Calculated properties

| compound | symmetry | case | experiment | method | remark | result |
|---|---|---|---|---|---|---|
| Pb₂Te₃ | R-3m | - | - | r²SCAN+rVV10 | - | cell volume per atom 33.4 Å^3/atom |
| Al₂RhNb | P4/mmm | - | - | DFT (LDA) | - | cell volume per atom 14.5 Å^3/atom |
| AgNi₄Zr | F-43m | (001) in-plane biaxial strain of +1.2% | - | PET-OMAD-S (machine-learned potential) | - | E_strain 3.241 meV per atom; average in-plane stress (σxx + σyy)/2 (tensile > 0) 3.320 GPa |
| BeS | Fm-3m | - | - | HISS | doubtful: it includes the strain energy of another functional's geometry | E − EWZ 649.8 meV per atom |
| ZnZr₄Sc | Cmmm | in the unit cell of ScZr₄Mg | - | DFT-PBEsol | without LO-TO splitting | highest optical phonon frequency at Γ 199 cm⁻¹ |
| MoMg₃As₄ | Pmn2₁ | - | - | DFT-HSE06 | - | formation energy from the elements -0.25 eV atom⁻¹ |
| La₃SrBa₂N₃O₃ | Cm | - | - | DFT-PBEsol | doubtful: it relaxed to a cell whose proportions differ from the given one's by over 8% | polycrystalline longitudinal sound velocity 4.377 km/s; aggregate shear-wave velocity VS 1.764 km/s; Debye temperature from elastic wave velocities 223.6 K |
| Hg₃S₂Se | Imm2 | - | - | DFT (LDA) | - | cell volume per atom 25.8 Å^3/atom |
| GaPOTeSe₂ | P1 | - | - | DFT-PBEsol | - | calculated smallest direct gap 1.349 eV |
| ZrMoSe3Te | P3m1 | at 4 GPa | - | optB88-vdW | - | near-Fermi-level density of states (DOS, window half-width ≈ 0.2 eV) 0.480 states/eV per atom |
| LiTaRuSi | F-43m | - | - | DFT-r2SCAN | - | me* 0.35 mₑ |
| AuPd₅ | P4/mmm | - | - | DFT (LDA) | - | calculated VBM–CBM gap 0.00 eV |
| anti-K2NiF4-type Sr₄Sb₂O | - | - | - | DFT-HSE06 | - | cell volume per atom 30.5 Å^3/atom |
| Nb₂N | R-3m | - | - | DFT-HSE06 | - | cell volume per atom 13.4 Å^3/atom |
| Pd₂Nb₅Hf | Immm | (100) in-plane biaxial strain of -1% | - | DFT-PBEsol | without LO-TO splitting | highest optical phonon frequency at Γ 232 cm⁻¹ |
| NbLiF₆ | Fm-3m | - | - | LAK | - | calculated VBM–CBM gap 5.77 eV |
| Ti4RhPd | P4/mmm | -3% biaxial strain in the (001) plane | - | OFR2 | - | cell volume per atom 15.2 Å^3/atom |
| PdKRbBrCl₃ | Pm | - | - | DFT-PBEsol | - | me* 0.96 mₑ |
| Mo₃S₄Se₂ | P3m1 | in the unit cell of Zr₃S₄Se₂ | - | DFT-HSE06 | - | magnetic moment per atom 0.67 μB/atom |
| MnFeInGa | Pmmm | -2% biaxial strain in the (010) plane | - | SevenNet-l3i5 (machine-learned potential) | doubtful: it relaxed to a cell whose proportions differ from the given one's by over 8%; without LO-TO splitting | highest optical phonon frequency at Γ 239 cm⁻¹ |
| Cd3Sn | Pm-3m | - | - | DFT-HSE06 | - | cell volume per atom 23.8 Å^3/atom |
| AlHfB₄ | P6/mmm | (1,1) superlattice | - | optB86b-vdW | - | near-Fermi-level density of states (DOS, window half-width ≈ 0.4 eV) 0.187 states/eV per atom; unscreened plasma energy averaged over polarisation directions 5.482 eV; bare in-plane plasma frequency ωp,ab 5.468 eV; intraband plasma frequency ωp (E ∥ c) 5.509 eV; direction-averaged ρλ 12.61 10⁻¹⁶ Ω m²; ab-plane ρ × λ 12.11 10⁻¹⁶ Ω m² |
| Ta4C3Si | Pmm2 | - | - | TPSS | - | cell volume per atom 13.0 Å^3/atom |
| CaMgAu2Sn | I-4m2 | - | - | DFT-PBEsol | without LO-TO splitting | highest optical phonon frequency at Γ 250 cm⁻¹ |
| Ti3Cu3SiGe2 | P-62m | - | - | DFT-r2SCAN | - | cell volume per atom 14.1 Å^3/atom |
| Al₃CuNi₂ | Cmmm | under an applied pressure of 20 GPa | - | DFT-PBEsol | - | near-Fermi-level density of states (DOS, window half-width ≈ 0.2 eV) 0.246 states/eV per atom |
| Zn₃MnTe₄ | P-42m | (110) in-plane biaxial strain of +1.6% | - | DFT (LDA) | - | magnetic moment per atom 0.00 μB/atom |
| γ-MoC | P-6m2 | +3% biaxial strain in the (10-10) plane, other dimensions held | - | PET-OMAD-S (machine-learned potential) | without LO-TO splitting | highest optical phonon frequency at Γ 539 cm⁻¹ |
| Al₃AgCu₂O₆ | C2/m | - | - | MS-PBEl | doubtful: it includes the strain energy of another functional's geometry | alloy formation enthalpy from the R-3m parent compounds CuAlO₂ and AgAlO₂ 11.63 meV per atom |
| AlLiTe₂ | P-3m1 | - | - | r²SCAN+D3(BJ) | - | calculated VBM–CBM gap 0.93 eV |
| karelianite (V₂O₃) | - | +1.6% uniaxial deformation along [0001] | unstrained V2O3 (R-3c): volume = 9.86 Å³/atom (diffraction) | DFT-r2SCAN | - | cell volume per atom 10.0 Å^3/atom |
| Mo₂Hf₂C₃N | Pmmm | - | - | DFT (LDA) | - | cell volume per atom 10.9 Å^3/atom |